## SnPS3 (space group R-3), sheet, 2 layers
HSE06@PBE results
computed electronic band gap: 2.24 eV

## (10-10) trigonal Ga3AlIn2N6 surface (space group P31m), film 14.8 angstroms in thickness
RPBE results
computed electronic band gap: 1.34 eV

## rhombohedral Sc2O3 (space group R-3c)
PBE results
computed electronic band gap: 4.23 eV
measured: Sc2O3 (Ia-3): band gap 6.0 eV (approximate)

## (010) orthorhombic CdZn2Se3 surface (space group Imm2), film 12.5 angstroms in thickness
PBEsol+D3(BJ) results
computed electronic band gap: 1.65 eV

## (110) orthorhombic Ni2GeSi surface (space group Pmm2), film 9.1 angstroms in thickness
PBE results
computed electronic band gap: 0.00 eV

## W2MoSi6 (space group Fmmm), (001) surface, 6.8 Å film
PBE results
computed electronic band gap: 0.00 eV

## (10-10) hexagonal ScAgGe surface (space group P-62m), film 3.9 angstroms in thickness
rev-vdW-DF2 results
computed electronic band gap: 0.00 eV

## trigonal InScN2 (space group P3m1)
HSE06 results
computed electronic band gap: 2.51 eV

## monoclinic Na2ZnGeO4 (space group C2/m)
HSE06@PBE results
computed electronic band gap: 3.48 eV

## monoclinic Cd6ZnHg3Se2Te8 (space group C2)
PBEsol results
computed electronic band gap: 0.29 eV

## Janus SnSSe, freestanding sheet, 2 monolayers
HSE06@PBE results
computed electronic band gap: 1.45 eV
measured: SnSSe (alloy, P-3m1): band gap 1.59 eV (nanostructure, diffuse reflectance)

## Ag, (0001) surface slab, thickness ~14 Å, Ni replacing the outermost Ag atoms
PW91 results
computed electronic band gap: 0.00 eV

## (010) monoclinic Ge2STe surface (space group Cm), film 6.0 angstroms in thickness
GLLB-SC results
computed electronic band gap: 1.37 eV

## rhombohedral ZnHfO3 (space group R3c)
HSE06@PBE results
computed electronic band gap: 5.40 eV

## (11-20) hexagonal YSeH surface (space group P-6m2), film 5.7 angstroms in thickness
HSE06@PBE results
computed electronic band gap: 2.03 eV

## tetragonal HfGeSnSiO8 (space group I-4m2)
PBEsol results
computed electronic band gap: 0.86 eV